Calculated properties

In2GaAs2P (Cm, #8); PET-OMAD-S (machine-learned potential); average volume per atom: 25.3 Å³/atom
Sr2NbO4 (I4/mmm), -1% uniaxial strain along [110]; HSEsol; average volume per atom: 14.1 Å³/atom
calcium peroxide (CaO2) (Cmcm, #63), -1.5% biaxial strain in the (001) plane; HSE06; average volume per atom: 14.0 Å³/atom
L10 CoPt, -1.2% uniaxial strain along [110]; MEAM (force field); average volume per atom: 13.5 Å³/atom; vs observed: unstrained CoPt (P4/mmm): volume 13.34 Å³/atom (diffraction)
Sn5C4Ge (I-4, #82); r2SCANh; average volume per atom: 17.9 Å³/atom
CdHgSe2 (I-42d, #122); HSE06; average volume per atom: 29.3 Å³/atom
BeZn3Se3Te (Pmm2, #25); HSE06; average volume per atom: 22.9 Å³/atom
face-centered cubic iridium; vdW-DF-cx; average volume per atom: 14.2 Å³/atom; vs observed: volume 14.15 Å³/atom (diffraction)